First-principles data

MoPd$_4$ [#87], neutral Pd-on-Mo antisite, 30-atom supercell / PBEsol / density of states within about 0.4 eV of the Fermi level 0.860 states/eV per atom
Hf$_2$TaSe$_4$Te$_2$ [#12], two-dimensional structure, 2 layers thick / HSE06+D3(BJ) / computed band gap 0.00 eV
BeCdSe2 [I-42d], neutral Be vacancy, 32-atom cell / r2SCAN (remark: doubtful: the moment doesn't fit the electron count, so bands are partly filled on this k-mesh) / net spin moment of the cell 1.777 μB / largest spin moment on one atom 0.193 μB
HgTl, (110) slab, ~11 Å thick, outermost Hg replaced by Zn / HSE03 / computed band gap 0.00 eV
La2NiAg [P21/m], neutral Ag-on-La antisite (next to 3 Ag and 4 Ni), 32-atom cell / r2SCAN / mean outward shift of the defect site's first shell of neighbours 0.028 Å / largest shift of a host atom 0.274 Å
Rh$_3$GeBi$_2$ [#8], Cd atom occupying a Bi lattice site, 1 out of 12 / PET-OMAD-S (machine-learned potential) / substitution energy 0.58 eV
Al$_3$PAs$_2$ [#5], neutral P vacancy, 48-atom supercell / r2SCAN+rVV10 / net spin moment of the cell 1 μB / largest spin moment on one atom 0.049 μB
Sn2Ge2Si3 [Cm], Ga substituting for Si (site 4 of 6), 1 in 18 / r2SCAN+rVV10 (remark: doubtful: it includes the strain energy of another functional's geometry) / substitution energy -0.07 eV
MgVI$_4$ [#166] / r2SCAN+rVV10 / largest spin moment on one atom 2.820 μB
(100)-oriented Si$_2$GeSn surface [#40], 6.0 Å layer with hydrogen surface passivation / LDA / electron affinity 3.34 eV
K$_2$NiCl$_4$ [#139] / MACE-MPA-0 (machine-learned potential) / volume 25.8 Å³ per atom
Sb$_4$O$_2$S$_2$TeSe [#8] / r2SCAN+D3(BJ) / bulk modulus 27 GPa
LuAg$_4$ [#12] / BEEF-vdW / density of states within about 0.4 eV of the Fermi level 0.309 states/eV per atom
InBPSb [#156] / HSE06 / shear modulus (Hill average) 52.72 GPa / Young's modulus (Hill average) 129.0 GPa / elastic constant C11 151.3 GPa / elastic constant C12 38.88 GPa / elastic constant C13 27.20 GPa / elastic constant C33 216.2 GPa
(100)-oriented PdIn$_2$ surface [#140], d$_{slab}$ = 9.8 Å / r2SCAN+D3(BJ) / surface energy 1.09 J/m²
Ca$_2$Rh$_4$InSb$_3$ [#21], Bi atom occupying a Sb lattice site (4-fold site), 1 out of 9 / N12 (remark: doubtful: it includes the strain energy of another functional's geometry) / substitution energy 0.84 eV
Cr$_5$Ir [#123], neutral Cr vacancy (14-fold site), in the chromium-rich limit, using a cell of 24 atoms / SCAN+rVV10 (remark: doubtful: it includes the strain energy of another functional's geometry) / defect formation energy 2.43 eV
CsRbOsO4 [I-4], Ca substituting for Rb, 1 in 4 / PBEsol / substitution energy -1.45 eV
TaMoS$_2$Te$_2$ [#6] / LDA / computed band gap 0.00 eV
YScAgCu [#99], neutral Y-on-Sc antisite, 32-atom supercell / r2SCAN / density of states within about 0.4 eV of the Fermi level 0.700 states/eV per atom
Cs2SnBr4I2 [I4/mmm], (100) surface, 15.9 Å film / AM05 / computed band gap 1.11 eV [experimental value: Cs2SnBr4I2 (alloy, Fm-3m): band gap 1.63 eV (film, from diffuse reflectance spectra)]
ZrTa$_2$Ge$_6$ [#21] / PET-MAD-S 1.6 (machine-learned potential) / shear modulus (Hill average) 95.44 GPa / Young's modulus (Hill average) 229.3 GPa / highest zone-centre vibration of the computed cell 257.1 cm⁻¹ / energy of mixing from ZrGe2 and TaGe2 in the P6222 structure 0.885 meV/atom / Poisson's ratio (Hill average) 0.201 / longitudinal speed of sound in a polycrystal 5.091 km/s
Ca$_2$SnO$_4$ [#55], Y atom occupying a Sn lattice site, 1 out of 4 / HSE06 (remark: doubtful: it includes the strain energy of another functional's geometry) / substitution energy -1.98 eV
ThNI, Br atom occupying an I lattice site in a sheet, 25% Br doping / r2SCAN+rVV10 / ionization potential 6.24 eV